Relaxed structures from a DFT study of interstitial Au in Si3N4 (P63/m)

They can include metastable forms, forms that only their symmetry keeps from distorting, and reference structures, such as a clean host or a free molecule. Many lattices were held, and may come from another functional.

A supercell with the defect (1 Au, 48 N and 36 Si atoms, charge +1), relaxed in r2SCAN:
85
Lattice="3.8027 -6.5864 5.8111 -7.6053 0 5.8111 -3.8027 -6.5864 -5.8111" pbc="T T T"
N -2.783 -8.758 -2.183
N -6.194 -6.385 -2.183
N -2.434 -4.617 -2.183
N -1.009 -11.008 -0.725
Si -3.585 -9.246 -0.73
N -5.177 -8.561 -0.729
N -9.031 -6.796 -0.724
N -1.408 -6.789 -0.729
Si -6.216 -5.447 -0.73
Si -1.61 -5.067 -0.73
N -4.826 -4.41 -0.729
N -1.372 -1.955 -0.724
Si -0.212 -10.506 0.728
N -7.607 -8.772 0.726
N -2.786 -8.756 0.725
N -0.01 -8.787 0.726
Si -6.008 -8.104 0.722
Si -8.994 -7.738 0.729
Si -1.388 -7.736 0.722
N -6.191 -6.384 0.725
N -2.434 -4.62 0.725
Si -4.016 -3.919 0.722
N -3.795 -2.2 0.726
Si -2.206 -1.516 0.728
Si -2.418 -12.02 2.179
Si -5.387 -11.647 2.188
N -3.799 -10.981 2.179
N -1.018 -11.001 2.177
Si -3.589 -9.269 2.17
N -5.171 -8.551 2.181
N -9.02 -6.791 2.177
N -1.42 -6.788 2.181
Si -6.235 -5.431 2.17
Si 1.37 -5.428 2.188
Si -9.202 -5.069 2.179
Si -1.588 -5.059 2.17
N -7.612 -4.394 2.179
N -4.821 -4.42 2.181
N -0.001 -4.385 2.179
Si -7.394 -2.685 2.188
Si 0.209 -2.67 2.179
N -1.374 -1.967 2.177
N -6.224 -11.193 3.636
Si -7.816 -10.509 3.636
Si -0.213 -10.503 3.629
N -7.614 -8.792 3.633
N -2.755 -8.804 3.626
N 0.011 -8.783 3.633
Si -6.038 -8.115 3.611
Si 1.6 -8.1 3.636
Si -1.363 -7.757 3.611
Si -8.992 -7.738 3.629
N -6.248 -6.386 3.626
N 1.396 -6.379 3.636
N -2.408 -4.57 3.626
Si -4.011 -3.887 3.611
N -6.583 -2.187 3.636
N -3.809 -2.184 3.633
Si -2.208 -1.518 3.629
Si -5.195 -1.15 3.636
Si -5.403 -11.665 5.089
N -3.806 -11.006 5.085
Si -3.559 -9.318 5.085
N -5.157 -8.538 5.086
N -1.438 -6.783 5.086
Au -3.804 -6.587 5.083
Si -6.292 -5.433 5.085
Si 1.394 -5.432 5.089
Si -1.561 -5.008 5.085
N -7.63 -4.375 5.085
N -4.817 -4.439 5.086
N 0.025 -4.379 5.085
Si -7.403 -2.662 5.089
N -6.225 -11.19 6.537
N -2.756 -8.807 6.546
N -6.25 -6.384 6.545
N 1.395 -6.382 6.537
N -2.405 -4.569 6.545
N -6.58 -2.187 6.537
Si -6.038 -8.113 6.56
Si -1.365 -7.758 6.56
Si -4.009 -3.889 6.56
N -5.168 -8.543 7.99
N -1.428 -6.789 7.99
N -4.816 -4.426 7.99

A supercell with the defect (1 Au, 120 N and 90 Si atoms, charge +1), relaxed in r2SCAN:
211
Lattice="0 -13.1728 0 -11.408 -6.5864 0 0 0 -14.5277" pbc="T T T"
N -10.025 -17.78 -13.802
N -6.559 -15.39 -13.794
Si -9.839 -14.701 -13.778
Si -5.165 -14.344 -13.777
N -10.048 -12.97 -13.794
N -2.406 -12.965 -13.802
N -6.208 -11.158 -13.794
Si -7.812 -10.474 -13.777
Si -0.209 -10.508 -13.798
N -10.385 -8.774 -13.802
N -7.609 -8.772 -13.807
N -2.785 -8.755 -13.799
N -0.007 -8.79 -13.807
Si -6.008 -8.105 -13.798
Si -8.995 -7.738 -13.798
Si -1.385 -7.737 -13.798
N -6.189 -6.384 -13.799
N -2.434 -4.621 -13.799
Si -4.015 -3.917 -13.798
N -3.792 -2.197 -13.807
Si -2.204 -1.514 -13.799
Si -9.197 -18.242 -12.344
Si -7.392 -15.86 -12.336
N -8.972 -15.135 -12.349
N -5.223 -13.375 -12.349
Si -10.039 -12.014 -12.336
Si -2.419 -12.017 -12.344
Si -5.385 -11.645 -12.336
N -8.621 -11.008 -12.349
N -3.797 -10.974 -12.349
N -1.014 -11.003 -12.349
Si -11.2 -9.259 -12.344
Si -3.591 -9.256 -12.344
N -5.178 -8.558 -12.347
N -9.022 -6.793 -12.349
N -1.407 -6.792 -12.347
Si -6.221 -5.434 -12.344
Si -1.596 -5.068 -12.344
N -7.606 -4.397 -12.349
N -4.822 -4.409 -12.347
N -0.005 -4.388 -12.349
N -1.372 -1.963 -12.349
N -10.031 -17.787 -10.895
N -11.405 -15.368 -10.902
N -3.804 -15.366 -10.902
N -6.587 -15.348 -10.893
Si -9.815 -14.691 -10.888
Si -5.186 -14.328 -10.888
N -9.998 -12.967 -10.893
N -2.396 -12.966 -10.896
N -6.23 -11.203 -10.893
Si -7.815 -10.5 -10.888
Si -0.208 -10.499 -10.893
N -10.389 -8.765 -10.895
N -7.607 -8.784 -10.902
N -2.783 -8.761 -10.895
Si -6.014 -8.106 -10.893
Si -8.989 -7.743 -10.893
Si -1.381 -7.742 -10.893
N -6.196 -6.382 -10.895
N -2.429 -4.616 -10.895
Si -4.013 -3.911 -10.893
Si -2.211 -1.517 -10.893
Si -9.196 -18.241 -9.441
Si -7.395 -15.849 -9.439
N -8.978 -15.142 -9.442
N -5.213 -13.377 -9.442
Si -10.028 -12.017 -9.439
Si -2.421 -12.016 -9.441
Si -5.393 -11.652 -9.439
N -8.624 -10.999 -9.442
N -3.802 -10.977 -9.444
N -1.017 -10.997 -9.443
Si -11.199 -9.261 -9.441
Si -3.593 -9.26 -9.441
N -5.178 -8.558 -9.443
N -9.015 -6.793 -9.443
N -1.408 -6.792 -9.443
Si -6.223 -5.431 -9.441
Si -1.592 -5.068 -9.441
N -7.605 -4.392 -9.444
N -4.822 -4.409 -9.443
N -0.001 -4.391 -9.444
N -1.375 -1.969 -9.443
N -10.032 -17.79 -7.99
N -6.586 -15.348 -7.99
Si -9.817 -14.692 -7.99
Si -5.183 -14.329 -7.99
N -9.999 -12.968 -7.99
N -2.393 -12.966 -7.99
N -6.231 -11.202 -7.99
Si -7.815 -10.497 -7.99
Si -0.209 -10.499 -7.99
N -10.39 -8.762 -7.99
N -7.606 -8.782 -7.99
N -2.784 -8.761 -7.99
N 0 -8.782 -7.99
Si -6.014 -8.105 -7.99
Si -8.988 -7.742 -7.99
Si -1.382 -7.742 -7.99
N -6.195 -6.381 -7.99
N -2.429 -4.617 -7.99
Si -4.012 -3.912 -7.99
N -3.802 -2.195 -7.99
Si -2.211 -1.518 -7.99
Si -9.196 -18.241 -6.539
Si -7.395 -15.849 -6.542
N -8.978 -15.142 -6.539
N -5.213 -13.377 -6.539
Si -10.028 -12.017 -6.542
Si -2.421 -12.016 -6.539
Si -5.393 -11.652 -6.542
N -8.624 -10.999 -6.539
N -3.802 -10.977 -6.537
N -1.017 -10.997 -6.537
Si -11.199 -9.261 -6.539
Si -3.593 -9.26 -6.539
N -5.178 -8.558 -6.538
N -9.015 -6.793 -6.537
N -1.408 -6.792 -6.537
Si -6.223 -5.431 -6.539
Si -1.592 -5.068 -6.539
N -7.605 -4.392 -6.537
N -4.822 -4.409 -6.537
N -0.001 -4.391 -6.537
N -1.375 -1.969 -6.537
N -10.031 -17.787 -5.085
N -11.405 -15.368 -5.079
N -3.804 -15.366 -5.079
N -6.587 -15.349 -5.088
Si -9.815 -14.691 -5.092
Si -5.186 -14.328 -5.092
N -9.999 -12.967 -5.088
N -2.396 -12.966 -5.085
N -6.23 -11.203 -5.088
Si -7.815 -10.5 -5.092
Si -0.208 -10.499 -5.087
N -10.389 -8.765 -5.085
N -7.607 -8.784 -5.079
N -2.783 -8.761 -5.086
Si -6.014 -8.106 -5.088
Si -8.989 -7.743 -5.087
Si -1.381 -7.742 -5.088
N -6.196 -6.382 -5.086
N -2.429 -4.616 -5.086
Si -4.013 -3.911 -5.088
Si -2.211 -1.517 -5.087
Si -9.197 -18.242 -3.636
Si -7.392 -15.86 -3.645
N -8.972 -15.135 -3.631
N -5.223 -13.375 -3.631
Si -10.039 -12.014 -3.644
Si -2.419 -12.017 -3.636
Si -5.385 -11.645 -3.644
N -8.621 -11.008 -3.631
N -3.797 -10.975 -3.631
N -1.014 -11.003 -3.632
Si -11.2 -9.259 -3.636
Si -3.591 -9.256 -3.636
N -5.178 -8.558 -3.633
N -9.022 -6.793 -3.632
N -1.407 -6.792 -3.633
Si -6.221 -5.434 -3.636
Si -1.596 -5.068 -3.636
N -7.606 -4.397 -3.631
N -4.822 -4.409 -3.633
N -0.005 -4.388 -3.631
N -1.372 -1.963 -3.632
N -10.025 -17.78 -2.178
N -6.559 -15.39 -2.186
Si -9.839 -14.701 -2.203
Si -5.165 -14.344 -2.203
N -10.048 -12.97 -2.186
N -2.406 -12.965 -2.178
N -6.208 -11.158 -2.186
Si -7.812 -10.474 -2.203
Si -0.209 -10.508 -2.182
N -10.385 -8.774 -2.178
N -7.609 -8.772 -2.174
N -2.785 -8.755 -2.181
N -0.007 -8.79 -2.174
Si -6.008 -8.105 -2.182
Si -8.995 -7.738 -2.182
Si -1.385 -7.737 -2.182
N -6.189 -6.384 -2.181
N -2.434 -4.621 -2.181
Si -4.015 -3.917 -2.182
N -3.792 -2.197 -2.174
Si -2.204 -1.514 -2.182
Si -9.205 -18.253 -0.726
Si -7.36 -15.905 -0.726
N -8.958 -15.124 -0.726
N -5.239 -13.369 -0.726
Au -7.605 -13.173 -0.726
Si -10.094 -12.019 -0.726
Si -2.406 -12.018 -0.726
Si -5.362 -11.595 -0.726
N -8.619 -11.025 -0.726
N -3.777 -10.964 -0.726
N -1.006 -11.008 -0.726
Si -11.205 -9.247 -0.726
Si -3.584 -9.244 -0.726
N -5.178 -8.56 -0.726
N -9.03 -6.798 -0.726
N -1.405 -6.79 -0.726
Si -6.213 -5.447 -0.726
Si -1.611 -5.068 -0.726
N -7.607 -4.42 -0.726
N -4.825 -4.409 -0.726
N -0.024 -4.375 -0.726
N -1.372 -1.954 -0.726

A supercell with the defect (1 Au, 48 N and 36 Si atoms, charge +1), relaxed in HSE06:
85
Lattice="3.7991 -6.5802 5.8041 -7.5982 0 5.8041 -3.7991 -6.5802 -5.8041" pbc="T T T"
N -2.777 -8.749 -2.18
N -6.188 -6.381 -2.18
N -2.432 -4.611 -2.18
N -1.007 -10.997 -0.724
Si -3.577 -9.238 -0.729
N -5.17 -8.555 -0.728
N -9.021 -6.789 -0.723
N -1.403 -6.78 -0.728
Si -6.211 -5.443 -0.729
Si -1.609 -5.059 -0.729
N -4.824 -4.405 -0.728
N -1.369 -1.954 -0.723
Si -0.212 -10.494 0.728
N -7.599 -8.765 0.724
N -0.006 -8.778 0.724
N -2.779 -8.746 0.724
Si -6.001 -8.1 0.722
Si -8.983 -7.73 0.728
Si -1.382 -7.727 0.722
N -6.184 -6.38 0.724
N -2.433 -4.614 0.724
Si -4.014 -3.914 0.722
N -3.792 -2.197 0.724
Si -2.203 -1.516 0.728
Si -2.416 -12.01 2.177
Si -5.381 -11.634 2.186
N -3.794 -10.97 2.177
N -1.018 -10.99 2.174
Si -3.582 -9.261 2.167
N -5.164 -8.544 2.179
N -9.009 -6.784 2.175
N -1.416 -6.78 2.179
Si -6.229 -5.428 2.167
Si 1.369 -5.423 2.186
Si -9.193 -5.062 2.177
Si -1.586 -5.052 2.167
N -7.604 -4.39 2.177
N -4.818 -4.416 2.178
N 0 -4.381 2.177
Si -7.385 -2.684 2.186
Si 0.213 -2.667 2.177
N -1.37 -1.967 2.175
N -6.217 -11.181 3.632
Si -7.809 -10.498 3.632
Si -0.214 -10.491 3.625
N -7.604 -8.783 3.629
N -2.751 -8.794 3.621
N 0.011 -8.774 3.63
Si -6.028 -8.108 3.607
Si 1.599 -8.094 3.632
Si -8.979 -7.729 3.625
Si -1.361 -7.747 3.607
N -6.239 -6.381 3.621
N 1.395 -6.374 3.632
N -2.406 -4.566 3.621
Si -4.008 -3.885 3.607
N -6.574 -2.185 3.632
N -3.804 -2.183 3.63
Si -2.204 -1.52 3.625
Si -5.187 -1.149 3.632
Si -5.398 -11.653 5.083
N -3.802 -10.996 5.079
Si -3.551 -9.311 5.079
N -5.143 -8.521 5.08
N -1.446 -6.773 5.08
Au -3.799 -6.58 5.079
Si -6.288 -5.429 5.079
Si 1.394 -5.428 5.083
Si -1.558 -5 5.079
N -7.622 -4.37 5.079
N -4.808 -4.445 5.08
N 0.027 -4.375 5.079
Si -7.393 -2.659 5.083
N -6.219 -11.179 6.529
N -2.752 -8.797 6.538
N -6.242 -6.379 6.538
N 1.394 -6.377 6.529
N -2.403 -4.565 6.538
N -6.571 -2.185 6.529
Si -6.028 -8.106 6.552
Si -1.363 -7.748 6.552
Si -4.006 -3.886 6.552
N -5.161 -8.536 7.981
N -1.424 -6.782 7.981
N -4.812 -4.422 7.981

A supercell with the defect (1 Au, 48 N and 36 Si atoms, charge +1), relaxed in PBEsol:
85
Lattice="3.8129 -6.6042 5.8211 -7.6259 0 5.8211 -3.8129 -6.6042 -5.8211" pbc="T T T"
N -2.776 -8.781 -2.186
N -6.216 -6.414 -2.187
N -2.446 -4.617 -2.187
N -1.022 -11.039 -0.725
Si -3.58 -9.276 -0.732
N -5.183 -8.595 -0.731
N -9.05 -6.804 -0.725
N -1.404 -6.795 -0.731
Si -6.243 -5.469 -0.733
Si -1.615 -5.067 -0.732
N -4.851 -4.423 -0.731
N -1.367 -1.97 -0.725
Si -0.223 -10.53 0.73
N -7.627 -8.799 0.726
N -2.778 -8.779 0.724
N -0.005 -8.809 0.726
Si -6.019 -8.14 0.722
Si -9.008 -7.75 0.73
Si -1.38 -7.747 0.722
N -6.213 -6.413 0.724
N -2.447 -4.62 0.724
Si -4.04 -3.925 0.722
N -3.807 -2.203 0.726
Si -2.208 -1.532 0.73
Si -2.432 -12.063 2.183
Si -5.403 -11.665 2.195
N -3.807 -11.011 2.183
N -1.03 -11.033 2.18
Si -3.584 -9.297 2.171
N -5.174 -8.582 2.183
N -9.04 -6.799 2.181
N -1.42 -6.794 2.183
Si -6.259 -5.456 2.171
Si 1.366 -5.451 2.195
Si -9.231 -5.071 2.183
Si -1.595 -5.059 2.171
N -7.632 -4.406 2.183
N -4.845 -4.437 2.183
N 0 -4.396 2.183
Si -7.401 -2.696 2.195
Si 0.224 -2.679 2.183
N -1.369 -1.98 2.181
N -6.245 -11.21 3.645
Si -7.847 -10.534 3.644
Si -0.226 -10.527 3.636
N -7.63 -8.814 3.641
N -2.749 -8.829 3.628
N 0.01 -8.804 3.641
Si -6.043 -8.145 3.615
Si 1.608 -8.133 3.644
Si -1.363 -7.765 3.615
Si -9.004 -7.749 3.636
N -6.271 -6.414 3.628
N 1.392 -6.407 3.645
N -2.419 -4.57 3.628
Si -4.032 -3.902 3.615
N -6.586 -2.195 3.645
N -3.819 -2.193 3.641
Si -2.209 -1.536 3.636
Si -5.199 -1.145 3.644
Si -5.419 -11.684 5.099
N -3.816 -11.031 5.093
Si -3.55 -9.338 5.094
N -5.15 -8.547 5.095
N -1.462 -6.79 5.095
Au -3.812 -6.605 5.094
Si -6.311 -5.465 5.094
Si 1.39 -5.455 5.099
Si -1.577 -5.01 5.094
N -4.828 -4.474 5.095
N -7.645 -4.388 5.093
N 0.022 -4.394 5.093
Si -7.409 -2.673 5.099
N -6.247 -11.208 6.548
N 1.392 -6.41 6.548
N -6.583 -2.194 6.549
N -2.749 -8.832 6.561
Si -6.043 -8.142 6.574
Si -1.366 -7.767 6.574
N -6.273 -6.411 6.561
N -2.415 -4.569 6.561
Si -4.03 -3.903 6.574
N -5.172 -8.574 8.007
N -1.428 -6.796 8.007
N -4.839 -4.443 8.007
